First-principles data

formula & symmetry & case & observed & theory & cell volume per atom [Å³ per atom] \\
\hline
CuTlS2 (copper thallium sulfide) & P-4m2 & - & CuTlS2 (I-42d): volume 21.87 Å³/atom (diffraction) & vdW-DF2 & 26.0 \\
SrAuAs (strontium gold arsenide) & P-6m2 & +1.2% biaxial strain in the (0001) plane & - & TM & 24.8 \\